Experimentally, unstrained CuO (C2/c) has a volume of 10.11 Å³/atom (diffraction). Calculations on CuO (space group P42/mmc) ((001) in-plane biaxial strain of -2.4%) with GGA-PBEsol yield a volume of 10.4 Å³/atom. With PET-OMAD-S (machine-learned potential), we obtain for TaHfSi4 (space group F222) a volume of 15.0 Å³/atom. Calculations on NaLaZr2O6 (space group Amm2) with MACE-MPA-0+D3(BJ) (machine-learned potential) yield a volume of 14.3 Å³/atom. Calculations on Al2B3N3P2 (space group Cm) (at 5 GPa) with GGA-PBE yield a volume of 10.0 Å³/atom. Experimentally, unstrained Si3N4 (P31c) has a volume of 10.49 Å³/atom (diffraction). Calculations on alpha-Si3N4 (space group P31c) (-1.5% uniaxial strain along [11-20]) with GGA-PBEsol yield a volume of 10.5 Å³/atom. Measurements on CoSi2 (Fm-3m) find a volume of 12.87 Å³/atom (diffraction). Calculations on fluorite-type CoSi2 with optB88-vdW yield a volume of 13.1 Å³/atom. With optB88-vdW, we obtain for ZrSSe (space group P-6m2) a volume of 24.3 Å³/atom. Calculations on Al2PAs (space group R3m) with GGA-PBE yield a volume of 22.1 Å³/atom. Measurements on BiKS2 (R-3m) find a volume of 27.18 Å³/atom (293 K, diffraction). Calculations on BiKS2 (space group Cmmm) (P2/m atomic arrangement with 67% mixed pairs) with r²SCAN yield a volume of 25.7 Å³/atom. With PET-MAD-S 1.6 (machine-learned potential), we obtain for AuCoNbY (space group Amm2) (external pressure of 6 GPa) a volume of 17.8 Å³/atom. With GGA-PBE, we obtain for ZrHfO4 (space group C2/m) a volume of 11.0 Å³/atom. With r²SCAN, we obtain for NiCo2RuSi8 (space group R3m) a volume of 13.2 Å³/atom. With MACE-MPA-0 (machine-learned potential), we obtain for TiNbBa2O6 (space group P4/mmm) a volume of 13.8 Å³/atom. Calculations on YZnSn (space group Imma) with GGA-PBE yield a volume of 22.6 Å³/atom. Calculations on SiGe2N4 (space group I-42d) ((001) in-plane biaxial strain of -1%) with GGA-PBEsol yield a volume of 10.6 Å³/atom. Calculations on In2Sc3Y2N7 (space group R3m) ((0001) in-plane biaxial strain of +1%) with PET-OMat-S+D3(BJ) (machine-learned potential) yield a volume of 12.7 Å³/atom.